DFT results

DFT (PBEsol) gives Ag2CuSb [Pmn21] a heat of formation of 0.1 eV atom⁻¹.

DFT-LDA predicts that AsSbSeTe₂ [R3m, No. 160] has a heat of formation of -0.1 eV atom⁻¹.

DFT (PBEsol) predicts that In₆P₅As [Pm, No. 6] has a heat of formation of -0.2 eV atom⁻¹.

SevenNet-0 (machine-learned potential) gives GaAlN2 [P3m1] (P3m1 order with 12% unlike pairs) a heat of formation of -1.0 eV atom⁻¹.

PET-OMat-S (machine-learned potential) gives GaAgSeTe [I2₁2₁2₁, No. 24] a heat of formation of -0.4 eV atom⁻¹.

DFT (PBE) predicts that VK₇Sb₄ [Pmn2₁, No. 31] has a heat of formation of -0.4 eV atom⁻¹.

PBE+D3(BJ) predicts that Ti₄SSe₇ [Pm, No. 6] has a heat of formation of -1.0 eV atom⁻¹.

DFT (PBEsol) gives NbZr₂Hf₂O₁₀ [R3̄m, No. 166] a heat of formation of -3.3 eV atom⁻¹.

rSCAN gives L12 Al₃Y (remark: doubtful: it includes the strain energy of another functional's geometry) a heat of formation of -0.5 eV atom⁻¹. Measurements on Al3Y (P63/mmc) find a formation enthalpy of -185.6 kJ/mol (Calvet calorimetry).

DFT (PBE) predicts that Hf₃Si₃N₈ [P31c, No. 159] (remark: doubtful: it includes the strain energy of another functional's geometry) has a heat of formation of -1.3 eV atom⁻¹.

DFT (PBEsol) predicts that CaSi₂ [P4₁32, No. 213] has a heat of formation of -0.4 eV atom⁻¹. Experiment gives CaSi2 (C12, R-3m) a formation enthalpy of -151 kJ/mol (298 K).

r2SCAN meta-GGA gives Sn₃Si₅ [R3m, No. 160] a heat of formation of 0.1 eV atom⁻¹.

DFT-LDA predicts that BaTaS3 [P63/mmc] has a heat of formation of -1.7 eV atom⁻¹.

PET-OMat-S (machine-learned potential) predicts that Ge₇Si [Cm, No. 8] has a heat of formation of 0.0 eV atom⁻¹.

DFT-LDA predicts that In₄Se₃S [P3m1, No. 156] (remark: doubtful: it includes the strain energy of another functional's geometry) has a heat of formation of -0.5 eV atom⁻¹.

PBE+U gives NaBaMnF6 [Cc] a heat of formation of -3.3 eV atom⁻¹.

DFT (PBE) predicts that Ta₁₁MgSi₈ [P4/m, No. 83] has a heat of formation of -0.5 eV atom⁻¹.

DFT-LDA gives Co₃Rh₂Ir [Cm, No. 8] (remark: doubtful: it includes the strain energy of another functional's geometry) a heat of formation of 0.1 eV atom⁻¹.

DFT-LDA predicts that WMoO₅ [I4mm, No. 107] (remark: doubtful: it includes the strain energy of another functional's geometry) has a heat of formation of -2.2 eV atom⁻¹.

DFT-LDA gives Fe₃MnN [P4/mmm, No. 123] (remark: doubtful: it includes the strain energy of another functional's geometry) a heat of formation of -0.2 eV atom⁻¹.

revTPSS gives NiPt₂Pd [Pmmm, No. 47] (remark: doubtful: it includes the strain energy of another functional's geometry) a heat of formation of 0.0 eV atom⁻¹.

DFT (PBE) gives Al₂InSc₂N₅ [R3̄m, No. 166] (remark: doubtful: it includes the strain energy of another functional's geometry) a heat of formation of -1.1 eV atom⁻¹.

DFT (PBE) predicts that CdLa₂Si [Amm2, No. 38] has a heat of formation of -0.5 eV atom⁻¹.

DFT-LDA gives beta-Pb₃P₂O₈ a heat of formation of -2.2 eV atom⁻¹. Measurements on Pb3P2O8 (C2/c) find a formation enthalpy of -620.3 kcal/mol (single crystal, 298 K).

DFT (PBE) predicts that WTi3O8 [C2/m] has a heat of formation of -2.7 eV atom⁻¹.

r2SCAN+rVV10 predicts that Na₂KSbCl₆ [P4/m, No. 83] (remark: doubtful: it includes the strain energy of another functional's geometry) has a heat of formation of -1.5 eV atom⁻¹.

PBE+U predicts that Hf₂CoLiF₁₁ [C2/m, No. 12] has a heat of formation of -3.7 eV atom⁻¹.

DFT-LDA gives VMg₂O₄ [Fd3̄m, No. 227] a heat of formation of -2.9 eV atom⁻¹.

r2SCAN meta-GGA predicts that W₂HfSi₆ [C2/m, No. 12] has a heat of formation of -0.3 eV atom⁻¹.

DFT (PBEsol) gives Co2ZnGe [Fm-3m] a heat of formation of -0.2 eV atom⁻¹.

r2SCAN meta-GGA gives CaAuGe [P-62m] a heat of formation of -0.6 eV atom⁻¹.

DFT (PBE) predicts that Co₉VNb₂ [P6₃mc, No. 186] has a heat of formation of -0.1 eV atom⁻¹.